1. CdHgTe2 in P-4m2: DFT (PBEsol) mean atomic volume 34.4 Å³ per atom
2. TiTa$_2$Mo in Immm, orthorhombic: PET-OMAD-S (machine-learned potential) mean atomic volume 16.7 Å³ per atom
3. AuAg$_2$Sn in I$\bar{4}$m2, tetragonal: PET-OMat-S (machine-learned potential) mean atomic volume 19.5 Å³ per atom
4. YTiGe in P4/nmm, tetragonal: DFT (r2SCAN) mean atomic volume 21.0 Å³ per atom; vs measured: volume = 20.85 Å³/atom (diffraction)
5. Pb2SnSeS2 in C2/c: DFT (r2SCAN) mean atomic volume 26.9 Å³ per atom
6. KInO$_2$ in P$\bar{3}$m1, trigonal: DFT (PBEsol) mean atomic volume 14.5 Å³ per atom
7. Ca$_3$AlO$_4$F in I4/mcm, tetragonal: DFT (PBEsol) mean atomic volume 11.9 Å³ per atom
8. AlB2N3 in Imm2: rSCAN mean atomic volume 7.2 Å³ per atom